First-principles data

## B3 beryllium sulfide, uniaxially strained by -1% along [001]
M06-SX results
calculated band gap Eg: 4.1 eV
experiment: unstrained BeS (F-43m): band gap = 5.5 eV

## ordered Ga0.4Al0.6N in I4/mmm, at p = 6 GPa
LAK results
calculated band gap Eg: 3.1 eV
experiment: Ga0.4Al0.6N (alloy, wurtzite, P63mc): band gap = 4.72 eV (film, 295 K, optical transmission)

## KNa2H3 in Immm
DFT (LDA) results
calculated band gap Eg: 2.8 eV

## AuCuAl in P3m1
HSEsol results
calculated band gap Eg: 0.0 eV

## ordered In0.5Ga0.25Al0.25Sb in Pmm2
DFT-r2SCAN results
calculated band gap Eg: 0.4 eV

## Ba2Ca2Ag3AuBi4 in Cm
DFT-HSE06 results
calculated band gap Eg: 0.0 eV

## CV2 in P-3m1, +2.4% uniaxial strain along [11-20], other dimensions held
HISS results
calculated band gap Eg: 0.0 eV
experiment: unstrained VC0.5 (alloy, orthorhombic, Pbcn): band gap = 0 eV (a metal, no gap)

## TiTa4 in R-3m, -2.4% biaxial strain parallel to (0001)
DFT-PBEsol results
calculated band gap Eg: 0.0 eV

## KBr in Cmcm
DFT-PBEsol results
calculated band gap Eg: 4.2 eV
experiment: KBr (rock salt, Fm-3m): band gap = 7.4 eV (mostly low-temperature values)

## AgMg2GaSe4 in I-42m
revM11 results
calculated band gap Eg: 7.0 eV

## half-Heusler NbIrSn
DFT-r2SCAN results
calculated band gap Eg: 0.9 eV

## HfTiMoCu in F-43m
AM05 results
calculated band gap Eg: 0.0 eV

## α-lithium aluminum oxide
HSE06@PBE results
calculated band gap Eg: 8.3 eV

## LiLuNiSn in F-43m
DFT-HSE06 results
calculated band gap Eg: 0.5 eV

## CdHg5Te6 in P3m1
WC results
calculated band gap Eg: 0.0 eV

## ZnSc2SnN4 in I-4
DFT-HSE06 results
calculated band gap Eg: 3.4 eV

## anhydrous copper nitroprusside (FeCuC5N6O), +2.4% (001) biaxial strain, out-of-plane dimension fixed
DFT-r2SCAN results
calculated band gap Eg: 1.5 eV

## SrHfO3 in Cmcm, -1.5% biaxial strain in the (010) plane
DD-r²SCANH results
calculated band gap Eg: 6.8 eV
experiment: unstrained SrHfO3 (cubic perovskite, Pm-3m): band gap = 6.1 eV

## ordered Zn0.5Cd0.5O in P4/mmm
DFT (LDA) results
calculated band gap Eg: 0.0 eV

## PbBi2S4 in R-3m
sX-LDA results
calculated band gap Eg: 1.0 eV

## Rb2In2PbSn in P4mm
DFT-HSE06 results
calculated band gap Eg: 0.0 eV

## Na2CdTiO4 in I-4
PBEsol+U results
calculated band gap Eg: 2.7 eV

## cubic perovskite BaSiO3 in Pm-3m
DFT-PBEsol results
calculated band gap Eg: 1.5 eV

## InGaAlN3 in P3m1, -2% biaxial strain in the (11-20) plane
BLYP results
calculated band gap Eg: 1.0 eV